First-principles data

Calculations on a selenium atom occupying a sulfur lattice site (Se_{S}) in MgAg2SnS4 (space group P-42m) (substitution level 1/16) with HISS yield a calculated widest band gap in the vicinity of the Fermi level of 2.137 eV and a calculated energy gap between occupied and unoccupied states of 2.137 eV.

Calculations on Zr2ZnPd8Ag (space group Cm) (dopants close together) with HSE (remark: doubtful: it includes the strain energy of another functional's geometry) yield a pair binding energy (negative = bound) of -0.127 eV.

Calculations on Ag4Hg2SiGeS2Te6 (space group Cm) with GGA-PBEsol yield an atomic volume of 28.4 Å³/atom.

With GGA-PBEsol, we obtain for Sr4Pd6Zn2Al7Ga (space group I-42m) an atomic volume of 19.8 Å³/atom.

With GW (G0W0@r2SCAN), we obtain for Ti substituting for Al in CuAlTe2 (space group I-42d) (1 in 8) a calculated widest band gap in the vicinity of the Fermi level of 0.678 eV and a calculated energy gap between occupied and unoccupied states of 0.678 eV. In the lab, undoped CuAlTe2 (I-42d) shows a band gap of 2.06 eV.

With GGA-PBEsol, we obtain for the (11-20) face of PdNiCuIn2 (space group P3m1) (film thickness 6.4 Å) a work function φ of 4.52 eV.

With GGA-PBEsol, we obtain for the (100) face of Ti2NiAl (space group I4/mmm) (film thickness 10.3 Å) a work function φ of 4.18 eV.

Calculations on K2CdGeSe2S2 (space group C2) with HSE yield a ρ_calc of 3.748 g/cm³, a mean NN distance of 2.576 Å, a length of lattice vector a of 10.38 Å, a lattice parameter b of 8.004 Å, a lattice parameter c of 6.745 Å and a lattice parameter β (conventional cell) of 129.9 degrees.

Calculations on the (010) face of InAl2P3 (space group Cc) (film thickness 17.8 Å) with HISS yield a CBM depth below vacuum of 4.03 eV.

Calculations on a neutral vanadium monovacancy (v_{V}) (site 1 of 2) in VSe2 (space group P6_3/mmc) (36-site supercell, μ_V at the V-rich limit) with r2SCAN+D3(BJ)-ATM (remark: doubtful: it includes the strain energy of another functional's geometry) yield a defect formation energy of 4.45 eV.

Calculations on the (100) face of LaPtPdAl2 (space group P4/nmm) (film thickness 8.7 Å) with HSE (remark: doubtful: it includes the strain energy of another functional's geometry) yield a surface energy of 1.28 J/m^2.

Calculations on the (110) surface of In2NAs (space group Pmc21) (6.7 Å film) with r²SCAN yield a surface energy of 0.57 J/m^2.

With SOGGA, we obtain for the (101) face of YV2Al4 (space group I4/mmm) (film thickness 12.3 Å) a work function φ of 4.54 eV.

Calculations on a sheet of PbZnSeTe (space group P3m1) (3 layers) with r2SCAN+D3(BJ) yield a hole effective mass mh* harmonically averaged over directions of 0.862 m_0.

Calculations on a neutral gallium monovacancy (V_{Ga}) (site 2 of 3) in Ga6PAs5 (space group C2) (36 atoms per supercell) with r²SCAN yield a mean outward NN displacement Δr around the defect of -0.230 Å and a largest displacement of a host atom of 0.281 Å.

With r2SCAN+D3(BJ), we obtain for RbNaMg2P2 (space group P4mm) an enthalpy of formation of -0.76 eV/atom.